Formula & Symmetry & System & Method & Remark & Result & measured \\
\hline
Ta$_2$TiWCo$_8$ & P$\bar{4}$m2, no. 115 & at 8 GPa & r²SCAN & - & refractive index at 589 nm 3.240; refractive index at 193 nm 1.325 & - \\
Hf4Zn2Cd5 & P2/m & - & HSE & - & average DOS within approximately ±0.4 eV of the Fermi level 0.604 states/eV per atom & - \\
Cu2ZnSi2 & C2/m & -1% biaxial strain in the (001) plane & HSEsol & doubtful & E(ε) − E(0) 1.654 meV per atom & - \\
TiHf$_2$VO$_8$ & C222, no. 21 & (100) in-plane biaxial strain of +2%, no out-of-plane cell relaxation & WC & - & average DOS within approximately ±0.4 eV of the Fermi level 0.281 states/eV per atom; spin polarization ratio near the Fermi energy 95.78 %; largest on-site spin moment 0.945 μ_B & - \\
Co$_2$NiPd & P4/nmm, no. 129 & - & GGA-PBEsol & - & B$_0$ 225 GPa & - \\
B$_7$NP$_6$ & I$\bar{4}$m2, no. 119 & +1.5% (001) biaxial strain & HSE & - & calculated bandgap energy 1.4 eV & - \\
RuPd$_2$Pt$_6$ & Immm, no. 71 & - & AM05 & doubtful & average DOS within approximately ±0.2 eV of the Fermi level 1.897 states/eV per atom; largest on-site spin moment 0.561 μ_B & - \\
Si$_4$NbC$_3$N$_2$ & R$\bar{3}$m, no. 166 & - & SevenNet-0 (machine-learned potential) & - & formation energy from the elements -0.1 eV per atom & - \\
MgAl2O4 & R3m & -3.6% uniaxial strain along [11-20] & r²SCAN & - & volume per atom 9 Å³/atom & unstrained MgAl2O4 (Fd-3m): volume = 9.42 Å³/atom (diffraction) \\
anti-CdCl2-type Y$_2$C & - & - & LDA & - & calculated bandgap energy 0.0 eV & band gap = 0 eV (metallic, no gap) \\
Ti3Ru & Pm-3n & - & GGA-PBEsol & - & lowest optical-branch frequency at the BZ center (negative for an imaginary mode) 72.56 1/cm; reflectance R at λ = 589 nm 68.86 %; refractive index at 589 nm 3.104; Im(ñ) at 589 nm 4.799; refractive index at 193 nm 0.885; Im(ñ) at 193 nm 2.635 & - \\
TiNbW2Al12 & Pmmm & +1% uniaxial strain along [100] & HSE03 & - & calculated bandgap energy 0.0 eV & - \\
ThOI$_2$ & R3m, no. 160 & - & rev-vdW-DF2 & without LO-TO splitting & highest-frequency Γ mode without LO–TO splitting 337 1/cm & - \\
CHN$_5$O$_3$ & Cc, no. 9 & - & evGW@r2SCAN & - & calculated bandgap energy 7.9 eV & - \\
ordered PbS$_{0.5}$Se$_{0.5}$ & I4$_1$/amd, no. 141 & - & PET-OMat-S (machine-learned potential) & - & volume per atom 29 Å³/atom & - \\
Ta$_3$Os & Pm$\bar{3}$n, no. 223 & uniaxial [110] strain of -0.75% & r²SCAN & - & average DOS within approximately ±0.2 eV of the Fermi level 0.558 states/eV per atom; E(ε) − E(0) 0.833 meV per atom; uniaxial stress (+ tensile, − compressive) -2.050 GPa & - \\